We ran PBE0@PBE on Hf₃SnS₈ (P3̄m1, #164) ((0001) biaxial strain, ε = +2%) and found that its calculated band gap Eg is 2.44 eV.
We ran HSE06@PBE on rhombohedral Bi₂Se₃ (R3̄m, #166) and found that its calculated band gap Eg is 0.52 eV. Experiment gives Bi2Se3 (R-3m) a band gap of 0.27 eV (tetradymite, 298 K).
When SnC₃ (P4̄m2, #115) (+1.6% axial strain in the [001] direction) is calculated with DFT-LDA, the calculated band gap Eg is 0.15 eV.
We ran PBE+D3(BJ) on ordered W₀.₅Mo₀.₅Se₀.₅Te₁.₅ (Pm, #6) ((001) biaxial strain, ε = +2%) and found that its calculated band gap Eg is 0.00 eV.
When orthorhombic ZnSiN₂ (Pna2₁, #33) (-2% axial strain in the [001] direction) is calculated with hybrid DFT (HSE06), the calculated band gap Eg is 4.96 eV.
We ran DFT (PBE) on Pb3Se2Te (Immm) (-1.6% uniaxial strain along [010]) and found that its calculated band gap Eg is 0.36 eV.
When In₃Ga₃S₂Se₄ (Cm, #8) (-2% axial strain in the [100] direction) is calculated with rev-vdW-DF2, the calculated band gap Eg is 0.37 eV.
When AlGa3O6 (R3) (-1.6% biaxial strain in the (10-10) plane) is calculated with HSE06@PBE, the calculated band gap Eg is 5.24 eV. As measured, Al0.5Ga1.5O3 (alloy, monoclinic beta, C2/m) has a band gap of 5.15 eV (film, XPS energy loss onset).
We ran LAK on Pb₂AsTaO₆ (Pmm2, #25) and found that its calculated band gap Eg is 0.00 eV.
We ran DFT (PBEsol) on FePtPdNi (Pmmm, #47) ((100) biaxial strain, ε = -1.2%) and found that its calculated band gap Eg is 0.00 eV.
When KFe₂Se₂ (I4/mmm, #139) (at 1.5 GPa) is calculated with RPBE (remark: doubtful), the calculated band gap Eg is 0.00 eV.
When ordered In₀.₂₅Ga₀.₅Al₀.₂₅As (R3m, #160) is calculated with DFT (r2SCAN), the calculated band gap Eg is 0.41 eV.